Simulation summary

orthorhombic Be2CON2 [Pmc21, orthorhombic]; AFQMC on cohesion (against r2SCAN); ΔE_coh (AFQMC − DFT): -0.09 eV/atom
orthorhombic Mn2O3 [Pnma, orthorhombic]; r2SCAN; maximum magnetic moment on an individual atom: 3.93 Bohr magnetons; magnetization: 0.00 T; E(lowest non-FM order) − E(FM): -18.2 meV per magnetic atom; vs measured: Mn2O3 (Pbca): ordered moment = 3.3 μB (for Mn, 2 K, neutron powder diffraction)
BNH3F3 [Cm]; r2SCAN+rVV10; formation energy from the elements: -1.88 eV/atom; vs measured: BNH3F3 (Pbca): formation enthalpy = -1353.9 kJ/mol, or -1.754 eV/atom (single crystal, 298 K)
tetragonal InOsO4 [P-421m, tetragonal]; r2SCAN; formation energy from the elements: -1.40 eV/atom
tetragonal Mn2Pd [I4/mmm, tetragonal]; r2SCAN+rVV10; mean atomic volume: 14.6 Å³/atom
rutile CrO2 [P42/mnm, tetragonal], double counting: following, kelvin: 600; PBEsol+DMFT at 600 K, paramagnetic; theoretical energy gap of the paramagnetic state from dynamical mean-field theory: 0.0 eV; largest screened local moment along one axis from paramagnetic DMFT: 1.90 Bohr magnetons; largest instantaneous local magnetic moment along one axis from DMFT: 2.37 Bohr magnetons
MnFeRuSn [I-4m2]; r2SCAN; compression modulus: 149 GPa
tetragonal MnFe2(100) slab [I4/mmm, tetragonal]; r2SCAN; work function φ: 3.74 eV
L10 NiPt(210) slab [P4/mmm, tetragonal]; r2SCAN; work function φ: 4.62 eV
triclinic Na19Sm13Bi8O40 [P1, triclinic]; r2SCAN+rVV10; mean atomic volume: 14.9 Å³/atom
BaGe2O4 [P3]; r2SCAN; formation energy from the elements: -2.07 eV/atom
orthorhombic LiGd2HI4 [Pmma, orthorhombic]; r2SCAN; compression modulus: 27 GPa